At the DFT (r2SCAN) level, Zn3S2Se (P21, no. 4) shows a lattice parameter along the a axis of 5.487 Å, a unit cell dimension b of 5.471 Å and a lattice constant c of 8.656 Å.
At the DFT (r2SCAN) level, a neutral O interstitial in BaS2 (C2/c, no. 15) (24-atom cell, S-rich) shows a ΔEf of -1.13 eV.
At the DFT (PBEsol) level, MgPbCSe (11-20) (R3m, no. 160) (5.9 Å film) (remark: doubtful: the cells may differ in a second way, such as a distortion that only some of them made, so their differences needn't come from the stated change) shows a mean nearest-neighbour distance of 2.165 Å, a film thickness measured between the outermost atomic centers of 5.592 Å and a closest atom–atom distance of 1.273 Å.
At the DFT (r2SCAN) level, ringwoodite (Mg2SiO4) shows a lattice parameter along the a axis of 8.052 Å. As measured, Mg2SiO4 (Fd-3m) has a = 8.065 Å (powder X-ray diffraction).
According to DFT (PBEsol), wurtzite CdS has a lattice parameter along the a axis of 4.118 Å and a lattice constant c of 6.702 Å. Measurements on CdS (P63mc) find a = 4.136, c = 6.714 Å.
At the vdW-DF-cx level, a sheet of BAs (P63/mmc) (2 layers) shows a CBM depth below vacuum of 4.82 eV.
According to DFT (PBE), In2AlAs3 (I-4m2, no. 119) has a lattice parameter along the a axis of 4.258 Å, a lattice constant c of 18.06 Å, a density of 4.884 g/cm³, a mean nearest-neighbour distance of 2.583 Å and a closest atom–atom distance of 2.516 Å.
At the DFT (PBE) level, EuMnO2 (11-20) (R-3m, no. 166) (3.4 Å film) (remark: not the ground state) shows an E_vac − EF of 2.20 eV.
At the rev-vdW-DF2 level, a sheet of 2H-WTe2 (P63/mmc) (3 layers) shows an IP of 4.89 eV.
At the WC level, CsCl-type HfRu (110) (11.3 Å film) shows a density of states N(E) averaged over approximately EF ± 0.2 eV of 0.602 states/eV per atom.
According to PBE+D3(BJ), beta-GaS has a cell volume per atom of 21.8 Å^3/atom. Experiment gives it a volume of 21.57 Å³/atom (diffraction).
At the r2SCAN+rVV10 level, Si5Ge3 (P-43m, no. 215) shows a G_VRH of 63.80 GPa, a VRH Young's modulus of 155.1 GPa, a C11 of 154.8 GPa, a C12 of 58.73 GPa, a C44 of 77.14 GPa and a νH of 0.215.
According to DFT (PBEsol), CaMgO4 (001) (P21/c, no. 14) (10.3 Å film) has an IP of 4.57 eV.
At the rev-vdW-DF2 level, ZrNbCN (11-20) (R3m, no. 160) (8.0 Å film) shows an E_vac − EF of 3.56 eV.
At the SCAN level, the (001) surface of pyrite-type CdS2 (Pa-3) (15.7 Å film) (remark: doubtful: it includes the strain energy of another functional's geometry) shows a γ_surf of 0.34 J m⁻².
At the r2SCAN+D3(BJ) level, a two-dimensional structure of HfZrTiS6 (R3, no. 146) (1 layer) shows a cleavage energy Ecl of 0.35 J m⁻².